DFT results

In the lab, unstrained CaF2 (Fm-3m) shows a volume of 13.59 Å³/atom (298 K, diffraction). Within GGA-PBE, fluorite CaF2 (-0.75% uniaxial strain along [110]) is found to have a volume of 14 Å³ per atom.

Within PET-MAD-S 1.6+D3(BJ) (machine-learned potential), Sn3PtS6Se2 (space group Cm) (at 1 GPa) is found to have a volume of 22 Å³ per atom.

Measurements on CoCl2 (R-3m) find a volume of 21.09 Å³/atom (diffraction). Within rev-vdW-DF2, CdCl2-type CoCl2 (space group R-3m) is found to have a volume of 20 Å³ per atom.

Within GGA-PBE, sodium lithium niobium oxide (NaLiNb2O6) (space group R3) (at 12 GPa) is found to have a volume of 11 Å³ per atom.

Ga4AsN3 (space group P-43m) was studied in MACE-MPA-0 (machine-learned potential), where its volume equals 14 Å³ per atom.

As measured, ZrC (Fm-3m) has a volume of 12.98 Å³/atom (298 K, diffraction). Within MACE-MPA-0 (machine-learned potential), rock-salt ZrC (space group Fm-3m) is found to have a volume of 13 Å³ per atom.

As measured, unstrained EuTe (Fm-3m) has a volume of 35.68 Å³/atom (diffraction). europium telluride (EuTe) (space group Fm-3m) (-2% uniaxial strain along [111]) was studied in GGA-PBEsol, where its volume equals 32 Å³ per atom.

Within PBE+U, strontium lanthanum iron oxide (Sr3LaFeO6) (space group R-3c) is found to have a volume of 15 Å³ per atom.